DFT results

Formula; Space group; Case; Functional; Remark; Volume [Å3/atom]; measured
Ga6P2AsSb3; Pm; -; PBEsol; -; 24.6; -
GeV7C7Sn; P3m1; -; PBEsol; -; 12.3; -
Ge2CO6; C222, no. 21; -; PBE; -; 13.5; -
GeSiO4; I-4; +2% uniaxial strain along [001]; rigid-ion Morse (force field); doubtful; 18.9; -
SnO2; P3221, no. 154; -; PBEsol; -; 16.5; SnO2 (P42/mnm): volume 11.92 Å³/atom (diffraction)
PtPdSi2; P21, no. 4; -; r2SCAN; -; 15.0; -
Hf2Si2PBr; P4mm; -; PBE; -; 18.1; -
GaWN2; P63/mmc, no. 194; -; PBEsol; -; 10.6; -
TeO2; P212121; -; PBEsol; -; 14.9; volume 15.23 Å³/atom (diffraction)
In3TeSeS; Cm, no. 8; (100) biaxial strain, ε = +2%; PET-MAD-S 1.6+D3(BJ) (machine-learned potential); -; 31.6; -
Cs2KCoF5; P4/mbm, no. 127; -; PBE+U; -; 23.1; -
TiAsCl; P3m1, no. 156; (0001) biaxial strain, ε = +1%; PBE+D3(BJ); -; 20.7; -